monoclinic YNbO4 in P2/c by r2SCAN+D3(BJ) -> mean atomic volume 12.1 Å^3/atom [measured: YNbO4 (C2/c): volume = 12.36 Å³/atom (diffraction)]
LiSc4AgZn2 in C2/m by DFT-PBEsol -> mean atomic volume 18.8 Å^3/atom